Calculations on the (130) facet of Zr3GeN [Cmcm] with DFT (r2SCAN) (remark: on (130), next to Ge and Zr) yield an energy of H2's fragments side by side in r2SCAN of -1.45 eV.
Calculations on MoVB2 [Amm2] with r2SCAN+rVV10 yield a volume of 9.6 Å³ per atom.
With DFT (r2SCAN), we obtain for Al10ZnO16 [R3m] a formation energy of -3.19 eV per atom.
With DFT (r2SCAN), we obtain for the (0001) facet of GaMn2C MAX phase [P6_3/mmc] (remark: on the Mn side of (0001), next to Mn) a barrier to splitting gaseous N2 in r2SCAN of 1.46 eV, a barrier to splitting adsorbed N2 in r2SCAN of 2.14 eV, a transition-state energy for splitting N2 in r2SCAN of 1.461 eV and an energy of N2's fragments side by side in r2SCAN of -0.49 eV.
With hybrid DFT (HSE06), we obtain for Pb3TiO5 [P4mm] a formation energy of -1.69 eV per atom.
With DFT (r2SCAN), we obtain for TiCo4Be3 [P4/mmm] a volume of 9.6 Å³ per atom.
With r2SCAN+rVV10, we obtain for the (110) surface of BaZnGeSe4 [Ama2] an ionization potential of 6.01 eV.
Calculations on Hg2MgSe3 [Cc] with hybrid DFT (HSE06) yield a computed band gap of 1.05 eV.
With r2SCAN+rVV10, we obtain for the (103) surface of BaAu2S2 [I41/amd] an ionization potential of 4.85 eV.
With r2SCAN+rVV10, we obtain for PdBaGe2 [Pmmn] a shear modulus of 20 GPa and a Young's modulus of 55 GPa.
Calculations on ScPt7 [Fm-3m] with DFT (r2SCAN) yield a density of 18.83 g/cm³, an energy above competing phases of 26 meV/atom, a cohesive energy of 6.03 eV/atom and a states at Fermi level of 1.06 per eV per atom.
Calculations on the (110) facet of ordered ZnTe0.25Se0.75 [P-43m] with HSE06, as a correction to r2SCAN+rVV10 yield an ionisation energy by HSE06 of 6.03 eV and an electron affinity by HSE06 at the most stable face of 3.86 eV.
Calculations on Ta3Mg5N8 [C2/m] with DFT (r2SCAN) yield a volume of 10.4 Å³ per atom.
With hybrid DFT (HSE06), we obtain for Zn2Mo3O8 [P63mc] a volume of 10.9 Å³ per atom. Measurements on it find a volume of 11.06 Å³/atom (293 K, diffraction).
Calculations on In2Zn3S6 [P3m1] with r2SCAN+rVV10 yield a formation energy of -0.81 eV per atom.
With hybrid DFT (HSE06), we obtain for AgZn2InS4 [I-4] a volume of 22.2 Å³ per atom.